Simulation summary

Within r2SCAN+D3(BJ), Be₂PN₃ (space group Cmc2₁, no. 36) (at 10 gigapascals) is found to have a static dielectric constant of 8.2.
Within HSE06, SrNiRuGe₂ (space group I4̄m2, no. 119) (+3% equibiaxial strain in (001)) is found to have a lowest Γ-point phonon frequency excluding acoustic modes (imaginary reported as negative) of 125.5 cm^-1.
SiO2 (space group P21/c) (-0.8% biaxial strain in the (001) plane) was studied in PBEsol, where its cell volume per atom equals 14.8 Å³ per atom. In the lab, unstrained SiO2 (P3121) shows a volume of 12.58 Å³/atom (diffraction).
Zr₂MnZn₃ (space group R3̄m, no. 166) was studied in PBEsol, where its unit-cell parameter a equals 5.095 Å, its lattice parameter c equals 12.61 Å, its density equals 7.617 g/cc and its nearest-neighbor distance averaged over all atoms equals 2.691 Å.